DFT results

According to PBE+U, Sr5Mn2CrO10 (space group I4/mmm) has a lattice parameter a of 5.396 angstrom and a lattice constant c of 17.19 angstrom. According to GFN1-xTB (tight binding), In4AsN3 (space group No. 215) (+2.25% uniaxial strain along [111], other dimensions held) (remark: without LO-TO splitting) has a highest Γ-point phonon frequency of 403 cm-1. According to SevenNet-l3i5 (machine-learned potential), cubic perovskite potassium nickel trifluoride has a volume of 13.5 Å3/atom. At the GGA-PBEsol level, Co3NiSi8 (space group C2/m) (+1% biaxial strain in the (001) plane, other dimensions held) shows a mean nearest-neighbour (NN) spacing of 2.308 angstrom, a minimum first-shell coordination distance d_min of Si of 2.298 angstrom and a distance from silicon to the furthest atom in its first coordination sphere of 2.348 angstrom. According to DFT-LDA, ScTaO4 (scandium tantalate) (space group No. 119) has a CBM effective mass of 0.46 m0. In the lab, CuI (F-43m) shows a volume of 27.74 Å³/atom (diffraction). According to DFT-LDA, CuI (space group P4/nmm) has a volume of 24.4 Å3/atom. According to DFT-LDA, Suzuki-type Na6CdCl8 has a CBM effective mass of 0.44 m0. At the GGA-PBEsol level, Pb2SeTe (space group No. 166) (at 1 GPa) (remark: without LO-TO splitting) shows a highest Γ-point phonon frequency of 126 cm-1. At the HSE06@PBE level, CsAuTe (space group Pmma) (-3.6% biaxial strain in the (001) plane) shows a theoretical smallest direct gap of 1.722 eV. At the r²SCAN level, Cu5In4Sn (space group No. 8) shows a ΔH_f of 0.08 eV/atom. At the PBE+D3(BJ) level, W3S5Se (space group Cm) (+3% biaxial strain in the (001) plane, other dimensions held) (remark: doubtful) shows a static k value of 12.3. According to rev-vdW-DF2, GaBAsBi (space group No. 160) has a DOS near E_F (about ±0.2 eV) of 0.382 states/eV per atom. At the GGA-PBE level, K2TlIn (space group No. 216) shows a theoretical band-gap energy of 0.00 eV. At the PET-OMat-S (machine-learned potential) level, FeCo2NiB4 (space group Pm) (-2% biaxial strain in the (010) plane) shows a strain energy per atom of 7.745 meV atom⁻¹ and a mean in-plane normal stress in the tension-positive convention of -8.547 GPa. At the DFT-LDA level, rhombohedral LN (space group No. 161) (+1.5% biaxial strain in the (0001) plane) shows a strain energy per atom of 2.879 meV atom⁻¹ and a mean in-plane normal stress in the tension-positive convention of 3.362 GPa. According to GGA-PBE, LiGaS2 (space group P3m1) has a ΔH_f of -0.92 eV/atom. At the PET-OMat-S (machine-learned potential) level, Cr2Cu2C (space group No. 123) (remark: not the ground state) shows an elastic stiffness c44 of 83.62 GPa, a ν (Hill average) of 0.251, a polycrystalline longitudinal sound velocity of 6.050 km/s, a polycrystalline transverse sound velocity of 3.487 km/s and a θ_D from elastic constants of 507.6 K. According to GGA-PBE, AuAl2 (purple gold) (space group No. 225) (on the lattice of AuIn2) has a DOS near E_F (about ±0.2 eV) of 0.428 states/eV per atom and an average Fermi velocity of 9.281 10⁵ m/s. At the MACE-MPA-0 (machine-learned potential) level, La2ZrTiO7 (space group No. 36) (remark: without LO-TO splitting) shows a highest Γ-point phonon frequency of 851 cm-1. When SnF4 (I4/mmm) is measured, the volume is 13.01 Å³/atom (diffraction). According to DFT-LDA, SnF4 (tin tetrafluoride) (space group No. 139) has a volume of 12.2 Å3/atom. According to GGA-PBE, SrBeTiPb2 (space group No. 129) (+1.5% biaxial strain in the (001) plane, other dimensions held) has a DOS spin polarization near E_F of -3.08 % and a strain energy per atom of 3.176 meV atom⁻¹. In the lab, NiS (R3m) shows a formation enthalpy of -82 kJ/mol (millerite, 298.15 K). At the GGA-PBE level, millerite (NiS) (space group R3m) shows a ΔH_f of -0.37 eV/atom. According to RPBE, Cu2InGaO4 (space group No. 164) has a ΔH_f of -1.11 eV/atom. According to DFT-LDA, WPF (space group No. 187) has a ΔH_f of -0.56 eV/atom.